DFT results

| Crystal | Symmetry | Case | Functional | Remark | Result | measured |
|---|---|---|---|---|---|---|
| NiAs-type CrTe | P63/mmc | - | LDA | - | volume 20.8 Å³ per atom | volume = 21.31 Å³/atom (diffraction) |
| Zn3MoN4 (zinc molybdenum nitride) | I-42m | - | PBEsol | - | bulk modulus 161 GPa | - |
| Sn5SSe3Te | I4mm | - | PBEsol | without LO-TO splitting | highest zone-center phonon 190 cm⁻¹ | - |
| Sb2O2Se | I4/mmm | - | MS0 | - | formation energy -0.87 eV per atom | - |
| WMoNi2Ge4Si4 | C222 | on the lattice of Ti2MoWGe4Si4 | PET-OMat-S (machine-learned potential) | doubtful: the cells may differ in a second way, such as a distortion that only some of them made, so their differences needn't come from the stated change | lowest optical phonon at the zone centre (negative if imaginary) -88.73 cm⁻¹ | - |
| Au2SbCuIn2 | P-4m2 | - | HSE06 | - | bulk modulus 76 GPa | - |
| intermetallic TiCo2In | Fm-3m | - | r2SCAN | doubtful | lowest optical phonon at the zone centre (negative if imaginary) 200.6 cm⁻¹ | - |
| intermetallic CoAuNi | I4mm | - | SCAN+rVV10 | - | theoretical band gap 0.00 eV | - |
| Ba2Zn4Bi3P | C222 | +3% biaxial strain in the (001) plane, other dimensions held | PBEsol | without LO-TO splitting | highest zone-center phonon 181 cm⁻¹ | - |
| intermetallic MgScAgNi | F-43m | - | PET-OMat-S (machine-learned potential) | - | formation energy -0.27 eV per atom | - |
| Be4Li2NaKSb3P | Cm | - | PBE0 | - | theoretical band gap 1.79 eV | - |
| B19 PtNb | - | - | optB86b-vdW | - | density of states within about 0.2 eV of the Fermi level 0.859 states/eV per atom; mean Fermi velocity 4.072 10⁵ m/s | - |
| VKBr5Cl | Imm2 | - | SCAN | doubtful: it includes the strain energy of another functional's geometry | formation energy -1.23 eV per atom | - |
| Ti3CuRh2 | P4/mmm | - | PBEsol | - | lowest optical phonon at the zone centre (negative if imaginary) 91.74 cm⁻¹ | - |
| Ti4PtLi | P4/mmm | - | HSE06 | doubtful: it relaxed to a cell whose proportions differ from the given one's by over 8%; without LO-TO splitting | highest zone-center phonon 390 cm⁻¹ | - |
| intermetallic Rh2Al2Sn | P-3m1 | on the lattice of Rh2In2Sn | PET-OMat-S (machine-learned potential) | - | lowest optical phonon at the zone centre (negative if imaginary) 85.78 cm⁻¹ | - |
| MgZn3O4 (magnesium zinc oxide) | P3m1 | +1.5% uniaxial strain along [0001] | r2SCAN | - | volume 11.9 Å³ per atom | - |
| tetra-auricupride (CuAu) | - | -2.4% uniaxial strain along [001], other dimensions held | PBEsol | doubtful: the k-mesh, or the interpolation on it, may be too coarse | energy relative to the unstrained cell 5.682 meV/atom; uniaxial stress, positive in tension -4.940 GPa | - |
| AlBP2 | Pmn21 | - | PBEsol on HSE06 bands + spin-orbit coupling | - | electron mobility at 300 K (mean over directions) 186.4 cm²/(V s); hole mobility at 300 K (mean over directions) 258.9 cm²/(V s) | - |
| BaSrAlNbO6 | F-43m | - | LDA | - | elastic Debye temperature 631.4 K | - |
| A15 RhNb3 | - | -0.5% uniaxial strain along [110] | r2SCAN+SOC | - | density of states within about 0.2 eV of the Fermi level 0.660 states/eV per atom; energy relative to the unstrained cell 0.300 meV/atom; uniaxial stress, positive in tension -1.094 GPa | - |
| Hg2MgSSe2 | P3m1 | - | PET-MAD-S 1.6 (machine-learned potential) | - | shear modulus (Hill average) 15.39 GPa; Young's modulus (Hill average) 41.84 GPa; elastic constant C11 70.00 GPa; elastic constant C12 41.34 GPa; elastic constant C13 34.69 GPa; elastic constant C33 83.39 GPa | - |
| Ga2In2P3As | P3m1 | - | HSE03 | - | theoretical band gap 1.03 eV | - |
| intermetallic Co3NiCu8 | P-3m1 | - | HSE06 | - | volume 12.0 Å³ per atom | - |
| A7 Sb | - | - | rVV10 | - | volume 33.1 Å³ per atom | volume = 29.96 Å³/atom (4 K, diffraction) |
| intermetallic TaNi4Cu | F-43m | - | MACE-MPA-0 (machine-learned potential) | - | shear modulus (Hill average) 102.7 GPa; Young's modulus (Hill average) 267.5 GPa; elastic constant C11 335.0 GPa; elastic constant C12 169.8 GPa; elastic constant C44 118.9 GPa; Poisson's ratio (Hill average) 0.302 | - |
| LaPtSi3 (lanthanum platinum silicide) | I4mm | - | r2SCAN | without LO-TO splitting | highest zone-center phonon 381 cm⁻¹ | - |
| Pb2TiNbO6 (lead titanium niobium oxide) | P4/mmm | +2% biaxial strain in the (001) plane | HSE06 | - | volume 13.0 Å³ per atom | - |
| BeCdSnSiP4 | I-4 | - | PET-OMat-S (machine-learned potential) | - | formation energy -0.18 eV per atom | - |
| BaCaIn2AsP | C2/m | - | r2SCAN | - | theoretical band gap 0.48 eV | - |
| ScZrP (scandium zirconium phosphide) | P4/nmm | - | PBEsol | - | volume 18.4 Å³ per atom | - |
| Zn2Cd2S3Se | R3m | - | LDA | - | volume 22.1 Å³ per atom | - |